We ran HSE06 on CdZnS2 [Pmn21, orthorhombic] and found that its computed lowest direct bandgap is 2.591 eV.
When MgZnO2 [P3m1] (+1.5% uniaxial strain along [0001]) is calculated with M06-2X, the computed lowest direct bandgap is 6.790 eV. As measured, MgZnO2 (alloy, P63mc) has a band gap of 4.5 eV (film).
We ran revPBE0+SOC on LuBiO4 [C2/c, monoclinic] (remark: doubtful) and found that its computed energy gap is 3.27 eV.
We ran PBEsol on AgInC4N4 [P-43m, cubic] (at p = 6 GPa) and found that its lowest ω_opt(Γ) (< 0 if imaginary) is -106.5 cm^-1, its ε_∞ (isotropic average) is 2.563, its static refractive index n(0) averaged over directions is 1.601 and its birefringence Δn (n_e − n_o) is 0.000.
When AgCuIn2Bi2 [F222] is calculated with PBEsol, the bulk modulus K is 66 GPa.
We ran PBEsol on NaKInGaF6 [F-43m, cubic] ([001], [110] shear strain component = +3%) and found that its strain energy is 0.469 meV per atom and its shear stress component is 0.368 GPa.
We ran r2SCAN+SOC on Mg2La2Pd [I4/mmm, tetragonal] ((001) plane strained biaxially by -1.5%) (remark: doubtful) and found that its strain energy is 2.362 meV per atom.
We ran PBEsol on NbVSe5 [C2, monoclinic] and found that its E_f is -0.49 eV atom⁻¹.
We ran vdW-DF-cx on Ti3Ta3C4Si2 [P3m1, trigonal] and found that its computed energy gap is 0.00 eV.
We ran PBEsol on HfNb5Pd2 [Immm, orthorhombic] ((100)-plane biaxial strain: +2%, cell clamped out of plane) (remark: without LO-TO splitting) and found that its highest optical phonon frequency at Γ is 208 cm^-1.
We ran r2SCAN on AgCuAl2S4 [I-42m] and found that its mean atomic volume is 19.7 Å^3/atom.
When 2H-tungsten disulfide (ε_[1-100] = +1%, uniaxial) is calculated with MACE-MPA-0+D3(BJ) (machine-learned potential), the strain energy is 1.373 meV per atom and the uniaxial tensile stress (negative in compression) is 2.433 GPa.